First-principles data

SCAN gives Al2In3Ga3N8 in P3m1, no. 156 a calculated E_g of 0.6 eV.

DFT (r2SCAN) gives In3P2 in R-3m, no. 166 (remark: without LO-TO splitting) a highest Γ-point phonon frequency of 237 cm⁻¹.

EV93 predicts that InAl4N5 in I-4m2 has a mean clamped-ion dielectric constant of 5.022, a n_avg (long-wavelength limit, mean over directions) of 2.241 and an extraordinary minus ordinary refractive index of 0.018. As measured, Al0.8In0.2N (alloy, P63mc) has an electronic permittivity of 4.57 (film, in the basal plane, 300 K, spectroscopic ellipsometry) and a size of the birefringence of 0.068 (film, at 413 nm, optically positive, spectroscopic ellipsometry).

DFT-PBEsol predicts that BaLaCuS2Te in Cmcm has an E_f of -1.6 eV per atom.

hybrid DFT (HSE06) gives Sc4As3S in Cmmm (-2% biaxial strain in the (001) plane) an atomic volume of 19 A^3/atom.

DFT (r2SCAN) gives Sr2SnS3Se in Ama2, no. 40 a calculated E_g of 2.6 eV.

r2SCAN+D4 predicts that Ga2Al2PAs3 in Fmm2, no. 42 (+0.75% biaxial strain parallel to (001)) has a strain energy of 0.978 meV atom⁻¹ and an average of the two in-plane principal stresses (tension taken as positive) of 0.942 GPa.

DFT-PBEsol gives NbRhSi in F-43m, no. 216 a C44 of 99.98 GPa, a ν_H of 0.323, a speed of sound (longitudinal, polycrystalline) of 6.468 km s⁻¹, a transverse acoustic velocity v_T in polycrystalline form of 3.308 km s⁻¹ and a Θ_D (elastic) of 432.3 K.